| Formula | Space group | System | Theory | Remark | Result | experimental value |
|---|---|---|---|---|---|---|
| Ir2Ni | P-3m1 | +2% uniaxial strain along [11-20], other dimensions held | DFT-HSE06 | - | density of states within about 0.2 eV of the Fermi level 0.522 states/eV per atom; spin polarisation near the Fermi level 10.87 %; largest spin moment on one atom 1.281 μB; energy relative to the unstrained cell 9.186 meV/atom; uniaxial stress, positive in tension 10.64 GPa | - |
| BaHfSbP | Cm, #8 | - | optPBE-vdW | - | formation energy -0.96 eV per atom | - |
| Ca2Pd3Ge | R-3m, #166 | - | SevenNet-0 (machine-learned potential) | - | formation energy -0.81 eV per atom | - |
| LiInTe2 | P-3m1, #164 | -1.5% [11-20] uniaxial strain | DFT (LDA) | without LO-TO splitting | highest zone-center phonon 259 cm⁻¹ | - |
| Mg4GeSe5 | I4/m, #87 | - | DFT-PBEsol | - | transverse speed of sound in a polycrystal 3.038 km/s; elastic Debye temperature 365.4 K | - |
| full-Heusler TaFe2Ga | - | - | DFT-r2SCAN | - | lowest optical phonon at the zone centre (negative if imaginary) 198.8 cm⁻¹ | - |
| Cu2ZnSiS4 | Pc | +1.2% biaxial strain in the (100) plane | r2SCAN+D3(BJ) | - | volume 17.9 Å³ per atom | unstrained Cu2ZnSiS4 (Pmn21): volume 18.26 Å³/atom (296 K, diffraction) |
| Rb4HCl3 | Cmmm, #65 | at a pressure of 6 GPa | DFT-r2SCAN | - | lattice constant a 8.530 Å; lattice constant b 12.04 Å; lattice constant c 4.259 Å; density 3.410 g/cm³; mean distance to the nearest neighbour 2.934 Å; shortest distance from H to its first shell of neighbours 2.842 Å | - |
| TiCoPtAl | I-4m2 | - | DFT-r2SCAN | - | formation energy -0.78 eV per atom | - |
| InNbO4 | F-43m | - | DFT-r2SCAN | - | formation energy -2.30 eV per atom | - |
| BiCuOTe | P4/nmm | - | DFT-HSE06 | - | theoretical smallest direct gap 0.756 eV | - |
| Ga4PN3 | Pm-3m, #221 | - | DFT-r2SCAN | - | density of states within about 0.4 eV of the Fermi level 0.276 states/eV per atom; highest zone-centre vibration of the computed cell 499.2 cm⁻¹ | - |
| TlAsS2 | R3m, #160 | - | WC | - | volume 22.1 Å³ per atom | TlAsS2 (P21/c): volume 25.86 Å³/atom (diffraction) |
| W5Ta4 | C2/m, #12 | lattice parameters set to W5Mo4 values | DFT-PBEsol | - | theoretical band gap 0.00 eV | - |
| TiSSe | Pnma, #62 | - | DFT-PBEsol | - | density of states within about 0.4 eV of the Fermi level 0.268 states/eV per atom | - |
| K2ZnSiTe4 | I-42m, #121 | - | DFT (LDA) | - | hole mass (harmonic mean over directions) 0.548 m_e; shear modulus (Hill average) 15.16 GPa; Young's modulus (Hill average) 37.96 GPa; elastic constant C11 40.97 GPa; elastic constant C12 17.92 GPa; elastic constant C13 12.02 GPa | - |
| SnSiO4 | P-42_1m, #113 | - | DFT-HSE06 | - | theoretical smallest direct gap 4.057 eV | - |
| Ta2WNb | F-43m | - | TPSS | - | density of states within about 0.2 eV of the Fermi level 1.046 states/eV per atom; mean Fermi velocity 6.173 10⁵ m/s | - |
| Si2TeS3 | Cm, #8 | - | HSE06+D3 | - | highest zone-centre vibration of the computed cell 601.6 cm⁻¹ | - |
| TiO2 | I4/mmm, #139 | - | DD-PBE0 | - | theoretical band gap 6.71 eV | TiO2 (tetragonal): band gap 3.05 eV |
| Ta2WV | P4/mmm, #123 | - | DFT-PBEsol | without LO-TO splitting | highest zone-center phonon 258 cm⁻¹ | - |
| Pb3Zn2Se5 | R3m, #160 | (0001) plane strained biaxially by -1% | r2SCAN+rVV10 | - | lowest optical phonon at the zone centre (negative if imaginary) 20.57 cm⁻¹ | - |
| Ca3PIBr2 | P4/mmm, #123 | - | DFT-PBEsol | - | elastic Debye temperature 278.7 K | - |
| half-Heusler TiCoAs | F-43m, #216 | at a pressure of 8 GPa | PET-OMat-S+D3(BJ) (machine-learned potential) | - | mean lattice thermal conductivity at 300 K 39.90 W/(m K); mean lattice thermal conductivity at 300 K with a single isotope of each element 40.77 W/(m K) | - |